DFT results

Task: estimate the r2SCAN result for cubic NaNbO₃ (under an applied pressure of 4 GPa).
Answer: lowest zone-center optical phonon frequency (negative if imaginary) -169.9 1/cm

Task: estimate the PBEsol result for CrIr (P4/mmm) (in the unit cell of VIr).
Answer: shear sound speed (polycrystalline) 3.365 km/s and θD^el 466.1 K

Task: estimate the TASK result for Cu₂MnCl₄ (I-4).
Answer: hole effective mass mh* harmonically averaged over directions 2.513 mₑ and largest on-site spin moment 4.489 Bohr magnetons

Q: What does r2SCAN give for Hf2Nb3MoN6 (Amm2) (-2% biaxial strain in the (001) plane)?
A: The maximum first-shell bond length around hafnium is 2.294 Å and the out-of-plane strain normal to (001) is 1.321 %.

Q: What does r2SCAN+D3(BJ) give for OsCl₂F₆ (R-3) (remark: doubtful: the average over energy may be far from the value at the Fermi level itself, and can even change the other way)?
A: The DOS within ~0.2 eV of EF is 0.792 states/eV per atom.

Q: What does HISS give for ordered Mg₀.₂₅Zn₀.₇₅Po (P-43m)?
A: The calculated minimum direct band gap is 1.062 eV, the hole effective mass mh* harmonically averaged over directions is 0.141 mₑ, the isotropic shear modulus μ (Hill approximation) is 18.08 GPa, the Young's modulus (Voigt–Reuss–Hill average) is 47.28 GPa, the C11 is 56.73 GPa and the C12 is 33.18 GPa.

Q: What does HSE06+D3 give for CuGaP₂Se₆ (P-31c) (in the unit cell of AgGaP₂Se₆)?
A: The calculated Eg is 1.21 eV.

Task: estimate the GW (G0W0 from HSE06) result for CaBi₂GeO₆ (R3) (in the unit cell of CaBi₂NbO₆).
Answer: calculated Eg 3.99 eV

Task: estimate the PBEsol result for CrPt6Au (P4/mmm) (spins ferromagnetic).
Answer: DOS within ~0.4 eV of EF 1.100 states/eV per atom, degree of spin polarisation around EF 31.04 % and largest on-site spin moment 2.159 Bohr magnetons

Task: estimate the r2SCAN result for MnRh₂Al₄ (P4/mmm).
Answer: cell volume per atom 14.8 Å3/atom

Q: What does r2SCANh give for ordered GaSe₀.₅S₀.₅ (P2₁/m)?
A: The calculated minimum direct band gap is 2.237 eV.

Task: estimate the PBEsol result for Ti₂Co₂Cu₂PbAl (P-4m2) (in the unit cell of Ti₂Co₂Cu₂GaAl).
Answer: calculated Eg 0.00 eV

Q: What does PBEsol give for CoZn13 (C2/m)?
A: The cell volume per atom is 13.6 Å3/atom.
In the lab, it shows a volume of 14.32 Å³/atom (diffraction).

Task: estimate the r2SCAN result for Y₂RePt₃Si₄ (P-4m2).
Answer: DOS within ~0.2 eV of EF 0.331 states/eV per atom

Q: What does HSE06 give for ZrVCu₂Pb₄ (P4mm)?
A: The calculated Eg is 0.00 eV.

Task: estimate the rev-vdW-DF2 result for C₁₂H₁₄N₄O₆Hg (P-1) (in the unit cell of C₁₂H₁₄N₄O₆Zn).
Answer: calculated Eg 2.11 eV

Task: estimate the rev-vdW-DF2 result for VSn₂PtS₈ (P-3m1) (ferromagnetic).
Answer: cell volume per atom 20.5 Å3/atom

Q: What does TASK give for CdLi₂SiTe₄ (I-42m) (remark: doubtful)?
A: The hole effective mass mh* harmonically averaged over directions is 1.043 mₑ.

Task: estimate the SevenNet-0 (machine-learned potential) result for CsScHgF6 (P312).
Answer: cell volume per atom 22.0 Å3/atom

Task: estimate the PBEsol result for In₃CdBi (P2₁/m).
Answer: lattice constant a 4.688 Å, b 4.995 Å, cell length c 11.34 Å, D_calc 8.495 g/cm^3, mean nearest-neighbour (NN) spacing 3.173 Å and ∠(a, c) of the conventional cell 101.4 degrees

Task: estimate the HSE06 result for PbSn2MgTe4 (Pmm2).
Answer: calculated Eg 0.26 eV

Q: What does vdW-DF-C09 give for Zr₅In (Cmmm) (in the unit cell of Ti₅In)?
A: The DOS within ~0.2 eV of EF is 0.887 states/eV per atom.

Q: What does LDA give for VCo₄Al₃ (P4/mmm) (remark: doubtful)?
A: The cell volume per atom is 10.9 Å3/atom.

Q: What does PBEsol give for Pu4BiPb3 (Pm-3m) (remark: not the ground state; doubtful)?
A: The E_f is -0.02 eV per atom.